Simulation summary

With WC, we obtain for CaMg2Sb2 [P-3m1] a computed electronic band gap of 0.71 eV.
Calculations on NbIrCo2 [P4/mmm] with PBEsol yield a computed electronic band gap of 0.00 eV.
Experimentally, AuIn2 (Fm-3m) has a volume of 22.91 Å³/atom (diffraction). Calculations on AuIn2 [Fm-3m] with PET-OMat-S (machine-learned potential) yield a volume per atom of 24.5 A^3/atom.
Calculations on Pb4Te3Se [Pm-3m] with PBEsol yield a formation energy per atom of -0.39 eV/atom.
With PBEsol, we obtain for BAlSb2 [R3m] a volume per atom of 23.4 A^3/atom.
Calculations on Cd2SSe [P-4m2] with revTPSS yield a directional harmonic mean hole mass ⟨1/m_h*⟩⁻¹ of 0.241 m₀.
With LDA, we obtain for InAlN2 [Pmc2_1] a directional harmonic mean hole mass ⟨1/m_h*⟩⁻¹ of 0.504 m₀.
In the lab, BN (F-43m) shows a band gap of 6.4 eV (cubic). Calculations on boron nitride (BN) [F-43m] with GW (G₀W₀@PBE) yield a computed electronic band gap of 6.12 eV.
Calculations on hexagonal lithium phosphide with HSE06 yield a computed electronic band gap of 1.32 eV.
Experimentally, unstrained SiO2 (P3221) has a volume of 13.03 Å³/atom (diffraction). Calculations on β-cristobalite silica [I-42d] (-1.5% (110) biaxial strain) with BKS (force field) yield a volume per atom of 16.4 A^3/atom.
With GFN1-xTB (tight binding), we obtain for zinc-blende aluminum arsenide (-0.8% uniaxial deformation along [001]) a ΔE vs. the undeformed cell of 0.201 meV/atom and an applied uniaxial stress (σ > 0 for tension) of -0.362 GPa.
With WC, we obtain for c-boron arsenide (-1.5% (001) biaxial strain) a directional harmonic mean hole mass ⟨1/m_h*⟩⁻¹ of 0.229 m₀.
With PBE, we obtain for rock-salt barium sulfide (+0.75% (111) biaxial strain) a m_e* of 0.43 m₀.
With LDA, we obtain for YAg2Cd [Fm-3m] (in the unit cell of MgAg2Cd) a density of states within about 0.2 eV of the Fermi energy of 0.583 states/eV per atom and an avg. Fermi velocity v_F of 5.414 10⁵ m/s.
Measurements on SiC (2H, P63mc) at ambient pressure find a band gap of 3.2 eV. With PBE0, we obtain for 2H-SiC [P63mc] (at 20 GPa) a computed electronic band gap of 3.86 eV.
With PBEsol, we obtain for InBN2 [P-4m2] (-0.5% (110) biaxial strain) an ε_⊥ (normal to the (110) plane) of 0.518 %.